Computed values

Formula	Space group	Case	Functional	Remark	Result	experiment
Al₂NP	Ima2, #46	-	PBE	doubtful: it includes the strain energy of another functional's geometry	E_form -0.74 eV per atom	-
monoclinic HfO₂	P2₁/c, #14	(001) plane strained biaxially by -0.75%	SevenNet-0 (machine-learned potential)	-	mean atomic volume 11.5 A^3/atom	unstrained HfO2 (P21/c): volume 11.53 Å³/atom (diffraction)